orthorhombic Zr$_3$AlGe$_2$Si$_3$(111) surface in Cmcm, no. 63 by r²SCAN -> work function 4.01 eV
tetragonal Mg$_2$Hg$_8$SeS$_9$ in P$\bar{4}$, no. 81 by r2SCAN+rVV10 -> density 6.65 g/cm³, energy above competing phases 52 meV/atom, cohesive energy 2.48 eV/atom
3R-TaS2 in R3m by r2SCAN+rVV10 -> volume 19.6 Å³/atom; vs experiment: TaS2 (Fmm2): volume 35.06 Å³/atom (diffraction)
UHf3C4 in P4/nmm by PBEsol -> theoretical band gap 0.00 eV
rhombohedral Th$_7$Sc$_3$Pt$_7$Au$_3$Pb$_7$Sn$_3$ in R3m, no. 160 by r2SCAN+rVV10 -> net moment 0.00 μB/atom
rhombohedral perovskite HgTiO$_3$ in R$\bar{3}$c, no. 167 by HSE06 -> theoretical band gap 2.86 eV
cubic Mg$_6$SbPN$_2$ in Fm$\bar{3}$m, no. 225 by r²SCAN -> shear modulus 76 GPa, Young's modulus 179 GPa
cubic Cs$_3$NaMg$_4$Te$_4$Cl$_4$ in P$\bar{4}$3m, no. 215 by r2SCAN+rVV10 -> hole self-trapping energy 0.72 eV, depth of the self-trapped hole's level 1.70 eV
TiNbPt3 in I4mm, (001) surface, slab: large by the study of adsorption in BEEF-vdW (on RPBE's structures) -> spread of the adsorption energy of H over BEEF-vdW's ensemble 0.10 eV
In6MoO12 in R-3 by r²SCAN -> shear modulus 68 GPa, Young's modulus 179 GPa
triclinic K$_{15}$CuSi$_{16}$O$_{16}$N$_{16}$ in P1, no. 1 by r²SCAN -> net moment 0.00 μB/atom
tetragonal CuHgZnAlTe$_4$ in I$\bar{4}$, no. 82 by HSE06 with spin-orbit coupling -> narrowing of HSE06's band gap by spin-orbit coupling 0.27 eV
CaHg2O2 in C2/c by r2SCAN, for its lowest face -> surface energy 0.41 J/m², ionisation energy of the face 5.69 eV
monoclinic In$_{32}$Sb$_2$Te$_{15}$S$_{31}$ in Cm, no. 8 by HSEsol -> theoretical band gap 1.28 eV
trigonal Ge$_{11}$MoTe$_8$Se$_4$ in P3m1, no. 156 by r2SCAN+rVV10 -> net moment 0.17 μB/atom
tetragonal SmGaN in P4/nmm, no. 129 by r²SCAN -> shear modulus 62 GPa, Young's modulus 160 GPa
orthorhombic FeTi$_3$O$_8$ in Immm, no. 71 by r2SCAN+U -> volume 10.4 Å³/atom
orthorhombic BaLaAlO$_4$ in Pnma, no. 62 by a calculation of effective masses (r2SCAN on HSE06's structure, without spin-orbit coupling) (remark: or more) -> hole mass in the heaviest direction 50 mₑ
ZnBeTe2 in Pna21 by G0W0@r2SCAN (with r2SCAN's spin-orbit coupling added) -> theoretical least direct gap by G0W0 with spin-orbit coupling 2.92 eV, theoretical excess of the least direct gap over the band gap by G0W0 with spin-orbit coupling 0.00 eV
BC18OF15 in P-1 by r2SCAN+rVV10 -> shear modulus 5 GPa, Young's modulus 12 GPa
orthorhombic K$_2$ZnZrSe$_4$ in Pmn2$_1$, no. 31 by r2SCAN+rVV10 -> volume 26.7 Å³/atom
Li2Mg3Hg3SiS9 in Cm by r²SCAN -> net moment 0.00 μB/atom
CuFe23V8B32 in Pmm2, nonmagnetic calculation by r²SCAN -> energy of formation -0.27 eV/atom
BaThSnO in P4/nmm by r2SCAN+rVV10 -> volume 28.5 Å³/atom
monoclinic VMoO$_5$ in C2/m, no. 12 by r2SCAN+U -> bulk modulus 72 GPa
monoclinic Ba$_2$CaBeO$_4$ in P2$_1$/c, no. 14 by r2SCAN+rVV10 -> density 5.15 g/cm³, energy above competing phases 81 meV/atom, cohesive energy 5.69 eV/atom
MgAl2Ge2 in P-3m1 by r²SCAN -> density 3.79 g/cm³, energy above competing phases -26 meV/atom, cohesive energy 3.46 eV/atom, states at Fermi level 0.09 per eV per atom
tetragonal K$_2$Ba$_{10}$Sb(BO$_3$)$_6$I in I4/mcm, no. 140 by r²SCAN -> bulk modulus 53 GPa
YCu6O8 in Fm-3m by r²SCAN -> density 5.06 g/cm³, energy above competing phases 57 meV/atom, cohesive energy 4.59 eV/atom, states at Fermi level 0.09 per eV per atom
triclinic Ba$_8$Sr$_7$Hg(O$_2$)$_{16}$ in P1, no. 1 by r²SCAN -> density 5.31 g/cm³, energy above competing phases 47 meV/atom, cohesive energy 4.44 eV/atom
MgZnS2 in Pna21 by r²SCAN -> density 3.02 g/cm³, energy above competing phases 23 meV/atom, cohesive energy 3.58 eV/atom
SnMo$_6$S$_8$ Chevrel phase, neutral sulfur vacancy, S-rich by r²SCAN -> defect formation energy 2.74 eV